## cubic Cs2InAlF6 [Fm-3m]
r2SCAN+rVV10 results
incompressibility: 47 GPa

## Nb3Al2C [P4132]
r2SCAN results
incompressibility: 199 GPa

## MgRuO2(OH)2 [P63/m]
r2SCAN results
incompressibility: 59 GPa

## YFeAl2 [Cmcm]
r2SCAN results
incompressibility: 86 GPa

## cubic Fe2NiGa [F-43m]
r2SCAN results
incompressibility: 178 GPa

## orthorhombic Sc5Os4Ga [Cmmm]
r2SCAN results
incompressibility: 155 GPa

## Pd4B [Pm]
r2SCAN results
incompressibility: 179 GPa

## HfGe2MoTe3O2F16 [P1]
r2SCAN+rVV10 results
incompressibility: 21 GPa

## monoclinic Sc2GaTe [P2_1/m]
r2SCAN results
incompressibility: 74 GPa

## orthorhombic AlTaO4 [Pbcn]
r2SCAN results
incompressibility: 262 GPa

## monoclinic BaSi2O5 [P2_1/c]
r2SCAN results
incompressibility: 68 GPa

## Sc16Ni3Pd5 [R3m]
r2SCAN results
incompressibility: 92 GPa

## cubic BaPt63 [Fm-3m]
r2SCAN results
incompressibility: 245 GPa

## monoclinic GeSe2 [P2_1/c]
r2SCAN+D4 results
incompressibility: 15 GPa

## tetragonal YGeTe [P4/nmm]
r2SCAN results
incompressibility: 60 GPa

## Zr4W3Re5 [Amm2]
r2SCAN results
incompressibility: 249 GPa

## Th3MnSi5 [P-62m]
r2SCAN results
incompressibility: 109 GPa

## monoclinic CaCdTeO5 [C2]
r2SCAN results
incompressibility: 127 GPa

## rhombohedral Ac2AsS [R-3m]
r2SCAN results
incompressibility: 69 GPa

## Na7Bi3Nb4O21 [R3]
r2SCAN results
incompressibility: 76 GPa

## LiMg4AlV4O10 [P-1]
r2SCAN+U results
incompressibility: 171 GPa

## monoclinic Y10O9(O2)6 [C2/m]
r2SCAN+rVV10 results
incompressibility: 150 GPa

## tetragonal V3As2O9 [P4bm]
r2SCAN+U results
incompressibility: 47 GPa

## AcCoAl [C2/m]
r2SCAN results
incompressibility: 52 GPa

## Ni24Ru3OsZn4 [P4/mmm]
r2SCAN results
incompressibility: 205 GPa

## rhombohedral Ni15VSi8O32 [R-3m]
r2SCAN+U results
incompressibility: 223 GPa

## orthorhombic BaCu2SnS4 [I222]
r2SCAN results
incompressibility: 33 GPa

## PrNiGe3 [I4mm]
LDA results
incompressibility: 111 GPa

## Sc5Se6S2 [P4332]
r2SCAN+rVV10 results
incompressibility: 49 GPa

## rhombohedral In2O3 [R-3]
r2SCAN results
incompressibility: 166 GPa
experiment: In2O3 (Ia-3): bulk modulus = 194 GPa (powder, XRD equation of state)

## monoclinic AgCuGa2Te2Se2 [C2]
r2SCAN+rVV10 results
incompressibility: 59 GPa

## Sr2ZnO3 [Immm]
r2SCAN results
incompressibility: 103 GPa